First-principles data

Calculations on Cu6GaSb (space group Pmm2) (at 5 GPa) with r2SCAN+D3(BJ) yield a density of states within about 0.2 eV of the Fermi energy of 0.252 states/eV per atom. Calculations on MnBiO (space group R-3m) with GAM yield a density of states within about 0.2 eV of the Fermi energy of 0.614 states/eV per atom and a maximum spin magnetic moment on a single atom of 4.210 Bohr magnetons. Experiment gives unstrained Mn2AlB2 (Cmmm) an ordered moment of 0.71 μB (for Mn, at 1.6 K, by neutron diffraction). Calculations on Mn2AlB2 MAB phase ((100)-plane biaxial strain: +2.4%, cell clamped out of plane) with HSE06 hybrid DFT (remark: doubtful: the cells may be in different spin or electronic states, so their differences needn't come from the stated change) yield a density of states within about 0.2 eV of the Fermi energy of 0.216 states/eV per atom, a near-E_F spin polarization of -50.15 %, a maximum spin magnetic moment on a single atom of 2.875 Bohr magnetons, a strain energy of -164.2 meV per atom and an average of the two in-plane principal stresses (tension taken as positive) of -16.00 GPa. Calculations on GdCr4C4 (space group I4/m) with DFT (PBEsol) yield a density of states within about 0.2 eV of the Fermi energy of 0.853 states/eV per atom, a near-E_F spin polarization of -3.67 % and a maximum spin magnetic moment on a single atom of 6.740 Bohr magnetons. With DFT (PBEsol), we obtain for V7Rh (space group I4/mmm) (-2% isotropic strain within the (001) plane) (remark: doubtful: the average over energy may be far from the value at the Fermi level itself, and can even change the other way) a density of states within about 0.2 eV of the Fermi energy of 0.828 states/eV per atom. With r2SCAN meta-GGA, we obtain for Nb2CoSi3 (space group Cmmm) a density of states within about 0.2 eV of the Fermi energy of 0.549 states/eV per atom. With SCAN, we obtain for Ta2IrGe2 (space group P4/mbm) a density of states within about 0.2 eV of the Fermi energy of 0.767 states/eV per atom. Calculations on TiMnCo4 (space group F-43m) (+3% isotropic strain within the (001) plane) with DFT (PBEsol) yield a density of states within about 0.2 eV of the Fermi energy of 1.109 states/eV per atom, a near-E_F spin polarization of -52.88 %, a maximum spin magnetic moment on a single atom of 3.383 Bohr magnetons, a magnetocrystalline anisotropy energy (positive for an easy axis) of 0.065 meV per atom, a volumetric magnetocrystalline anisotropy K_mc (positive for easy axis, negative for easy plane) of 0.867 MJ/m³ and an orbital moment m_orb of the most strongly magnetic element of 0.025 Bohr magnetons. With DFT-LDA, we obtain for MgPbBi2 (space group P4/mmm) a density of states within about 0.2 eV of the Fermi energy of 0.483 states/eV per atom and a ⟨v_F⟩ of 9.243 10⁵ m/s. With DFT (PBEsol), we obtain for MgSn2Bi2 (space group Cmc21) a density of states within about 0.2 eV of the Fermi energy of 0.420 states/eV per atom. Calculations on Co2ZrSi2 (space group I4/mmm) with DFT-LDA yield a density of states within about 0.2 eV of the Fermi energy of 0.493 states/eV per atom. With DFT (PBEsol), we obtain for RuFeP2 (space group P21/m) a density of states within about 0.2 eV of the Fermi energy of 0.446 states/eV per atom, a near-E_F spin polarization of -31.59 % and a maximum spin magnetic moment on a single atom of 0.307 Bohr magnetons. Calculations on SnReTe4 (space group P2/m) with optB88-vdW yield a density of states within about 0.2 eV of the Fermi energy of 0.653 states/eV per atom. Calculations on SrAg2Si2 (space group I4/mmm) (-2% isotropic strain within the (001) plane) with optB88-vdW yield a density of states within about 0.2 eV of the Fermi energy of 0.282 states/eV per atom, a strain energy of 6.040 meV per atom and an average of the two in-plane principal stresses (tension taken as positive) of -2.428 GPa. Calculations on SmAg2Ge2 (space group I4/mmm) (-2% biaxial strain in the (001) plane) with mTASK yield a density of states within about 0.2 eV of the Fermi energy of 1.242 states/eV per atom, a near-E_F spin polarization of 81.07 % and a maximum spin magnetic moment on a single atom of 5.455 Bohr magnetons. With DFT (PBEsol), we obtain for Ta5Sb (space group Cmmm) (at 0.5 GPa) a density of states within about 0.2 eV of the Fermi energy of 0.742 states/eV per atom.